DFT results

RbGaH<sub>3</sub> (space group No. 14); r2SCAN meta-GGA; computed energy gap: 4.04 eV
ZnTa2O6 (space group P42/mnm); DD-r2SCANH with spin-orbit coupling; computed energy gap: 5.12 eV; vs measured: ZnTa2O6 (Pbcn): band gap 4.36 eV
La<sub>2</sub>(CN<sub>2</sub>)<sub>3</sub> (space group No. 12); HSE06 hybrid DFT; computed energy gap: 3.80 eV
Sc<sub>6</sub>WN<sub>8</sub> (space group No. 166); r2SCAN meta-GGA; computed energy gap: 0.98 eV
Ca<sub>2</sub>BiAt (space group No. 194); HSE06 hybrid DFT; computed energy gap: 1.24 eV
4H-gallium nitride; r2SCAN meta-GGA; computed energy gap: 2.26 eV; vs measured: GaN (hexagonal, P63mc): band gap 3.4 eV
YWN<sub>3</sub> (space group No. 62); HSE06 hybrid DFT; computed energy gap: 3.10 eV
MnHf<sub>3</sub>Se<sub>7</sub> (space group No. 12); HSE06 hybrid DFT; computed energy gap: 1.12 eV
Ba3In2As4 (space group Pnnm); HSEsol; computed energy gap: 0.70 eV
LuYO<sub>2</sub>(O<sub>2</sub>) (space group No. 8); G0W0 with spin-orbit coupling; computed energy gap: 6.36 eV
TlBi<sub>7</sub>In<sub>3</sub>IrTa<sub>4</sub>O<sub>28</sub> (space group No. 1); HSE06 hybrid DFT; computed energy gap: 1.53 eV
Cu<sub>7</sub>Se<sub>4</sub> (space group No. 62); r2SCANh; computed energy gap: 0.00 eV
K<sub>2</sub>W<sub>3</sub>S<sub>4</sub> (space group No. 221); r2SCAN meta-GGA; computed energy gap: 0.00 eV
Ba<sub>2</sub>Sr<sub>3</sub>O(O<sub>2</sub>)<sub>4</sub> (space group No. 12); HSE06 hybrid DFT; computed energy gap: 4.27 eV
CaTe3 (space group C2/m); r2SCAN+rVV10; computed energy gap: 0.00 eV
Mg<sub>4</sub>Al<sub>6</sub>O<sub>12</sub>Se (space group No. 217); r2SCAN meta-GGA; computed energy gap: 4.37 eV
Ta<sub>2</sub>NSe (space group No. 166), ISPIN = 1; r2SCAN meta-GGA; computed energy gap: 0.00 eV
Cs<sub>8</sub>(SH)<sub>4</sub>(SeH)<sub>3</sub>F (space group No. 6); HSE06 hybrid DFT; computed energy gap: 3.67 eV
Cd<sub>5</sub>(SH)S<sub>4</sub>Br (space group No. 31); HSE06+D3; computed energy gap: 2.36 eV
Hf<sub>3</sub>Zr<sub>3</sub>O<sub>10</sub>Se<sub>2</sub> (space group No. 7); HSE06 hybrid DFT; computed energy gap: 2.39 eV
ordered Bi<sub>2</sub>Te<sub>2.5</sub>S<sub>0.5</sub> (space group No. 8); HSE06 hybrid DFT; computed energy gap: 0.67 eV
ordered BeTe<sub>0.5</sub>Se<sub>0.5</sub> (space group No. 29); HSE06 hybrid DFT; computed energy gap: 3.28 eV
Bi<sub>6</sub>RhThO<sub>8</sub>(NO<sub>3</sub>)<sub>8</sub> (space group No. 8); r2SCAN+rVV10; computed energy gap: 1.74 eV
Fe3InTe3 (space group P21/m); r2SCAN meta-GGA; computed energy gap: 0.00 eV
Sr<sub>2</sub>B<sub>5</sub>O<sub>9</sub>(OH)·H<sub>2</sub>O (space group No. 1); r2SCAN meta-GGA; computed energy gap: 5.75 eV
K<sub>2</sub>PbS<sub>2</sub> (space group No. 157); HSEsol; computed energy gap: 2.00 eV
Ca<sub>5</sub>Sc<sub>2</sub>O<sub>8</sub> (space group No. 12); HSE06 hybrid DFT; computed energy gap: 5.34 eV
Zn2TaN3 (space group Cmc21); an optimally tuned hybrid with spin-orbit coupling; computed energy gap: 3.60 eV; vs measured: Zn2TaN3 (alloy, P63mc): band gap 2.4 eV (film, UV-Vis absorption)
Sr<sub>2</sub>Pt<sub>6</sub>Si (space group No. 166); r2SCAN meta-GGA; computed energy gap: 0.00 eV
CuReCl<sub>4</sub> (space group No. 194); HSE06 hybrid DFT; computed energy gap: 1.10 eV
W3SbSe5 (space group Cm); r2SCAN+rVV10; computed energy gap: 0.47 eV
CuMg<sub>24</sub>Cd<sub>6</sub>GaS<sub>32</sub> (space group No. 215); r2SCANh; computed energy gap: 2.15 eV